Computed values

MnNa$_2$GeS$_4$ [I-42m, no. 121], -3.6% biaxial strain in the (110) plane / GGA-PBEsol / volume: 18.9 A^3/atom
Sb2O3 [Pccn], +3% biaxial strain in the (001) plane / MACE-MPA-0 (machine-learned potential) / volume: 20.0 A^3/atom [expt.: unstrained Sb2O3 (Pccn): volume = 16.50 Å³/atom (diffraction)]
CuY$_2$O$_4$ [I4/mmm, no. 139] / MACE-MPA-0 (machine-learned potential) / volume: 12.7 A^3/atom
Zr4AlN3 [P63/mmc] / GGA-PBEsol / volume: 13.9 A^3/atom
CdZnS2 [R3m], -1% biaxial strain in the (10-10) plane / Stillinger-Weber (force field) / volume: 21.9 A^3/atom
LuYLa$_2$O$_6$ [P3m1, no. 156] / MACE-MPA-0 (machine-learned potential) / volume: 14.9 A^3/atom
Ga$_2$Al$_2$SbAs$_3$ [Pm, no. 6] / PET-OMAD-S (machine-learned potential) / volume: 24.2 A^3/atom
Pb$_2$SSe [R-3m, no. 166], at 2 GPa / MACE-MPA-0 (machine-learned potential) / volume: 27.6 A^3/atom